Calculated properties

formula	symmetry	system	method	remark	mean atomic volume [Å3/atom]	experiment
MgCdMn2Te4	R3m	-	MACE-MPA-0 (machine-learned potential)	not the ground state	34.4	-
Ir2Ga5	C2/c	ε_[010] = -1%, uniaxial	PET-MAD-S 1.6 (machine-learned potential)	-	16.3	-
Cs2RbAsF6	Fm-3m	-	DFT-PBEsol	-	20.7	-
SrCa3Ni4	P3m1	-	DFT (r2SCAN)	-	25.7	-
TiW5Al2	P-4m2	-	DFT-PBEsol	-	15.2	-
Zn3InAlSe6	R3	(0001)-plane biaxial strain: +3%	DFT (r2SCAN)	-	25.9	-
Mg2CrN3	C2/c	-	hybrid DFT (HSE06)	-	10.9	-
C20H20F6O4PS12	P-1	P = 1.5 GPa	r2SCAN+D3(BJ)	-	10.8	C20H20F6O4PS12 (P-1) at ambient pressure: volume = 12.20 Å³/atom (293 K, diffraction)
SrMoFeP2	I-4m2	-	DFT-PBEsol	-	17.8	-
InGaAl5N7	R3m	-	hybrid DFT (HSE06)	-	11.2	-
Cd3SSe2	P3m1	-	DFT (r2SCAN)	-	27.7	-
COS	R3m	(10-10)-plane biaxial strain: +2%	r2SCAN+rVV10	-	20.4	-